Task: estimate the PBE+D3(BJ) result for Nb2Re2S5Se3 (P3m1, trigonal) (remark: doubtful).
Answer: largest spin moment on one atom 0.229 μB

Task: estimate the PBEsol result for WC-type tantalum nitride (at 9 GPa).
Answer: change in volume -2.328 %

Task: estimate the AM05 result for AlAsGa2P2 (P3m1, trigonal).
Answer: theoretical band gap 1.47 eV

Task: estimate the HSE06@PBE result for ClF4P (P4/nmm, tetragonal).
Answer: theoretical band gap 4.29 eV

Q: What does PBE give for a sheet of In2TeSe (remark: doubtful)?
A: The electron affinity is 4.30 eV.

Q: What does LDA give for Al3As5In3P (P3m1, trigonal) (+3% (0001) biaxial strain)?
A: The hole mass (harmonic mean over directions) is 0.095 m_e and the mean in-plane stress, positive in tension is 3.904 GPa.

Q: What does LDA give for C2GeO6 (C222, orthorhombic)?
A: The theoretical smallest direct gap is 4.281 eV.

Task: estimate the PET-MAD-S 1.6 (machine-learned potential) result for ordered WGe0.2Si1.8 (Fmm2, orthorhombic) (uniaxial strain ∥ [010]: -1.6%).
Answer: volume 13.3 Å³/atom

Task: estimate the PBE result for Li2O6SbTa (R-3, rhombohedral) (remark: doubtful).
Answer: lowest optical phonon at the zone centre (negative if imaginary) -89.76 cm⁻¹

Task: estimate the rev-vdW-DF2 result for cubic boron nitride.
Answer: volume 5.9 Å³/atom
When BN (F-43m) is measured, the volume is 5.91 Å³/atom (diffraction).

Q: What does PBE give for ordered GaSb0.75P0.25 (P-43m, cubic)?
A: The volume is 27.5 Å³/atom.

Q: What does PBE give for a 2D sheet of Mo2S7SeW2 (biaxial in-plane strain ε = +0.5%)?
A: The theoretical band gap is 1.57 eV.

Task: estimate the PET-OMat-S (machine-learned potential) result for TiMoSi4 (Amm2).
Answer: formation energy -0.36 eV/atom

Q: What does rev-vdW-DF2 give for CoFe3Te4 (P-4m2, tetragonal)?
A: The volume is 21.3 Å³/atom.

Task: estimate the MACE-MPA-0 (machine-learned potential) result for BaCaMg2Zn2 (Amm2, orthorhombic).
Answer: formation energy -0.13 eV/atom

Q: What does mBJ give for ordered Ge0.5Sn0.5S (P4mm, tetragonal)?
A: The hole mass (harmonic mean over directions) is 0.527 m_e.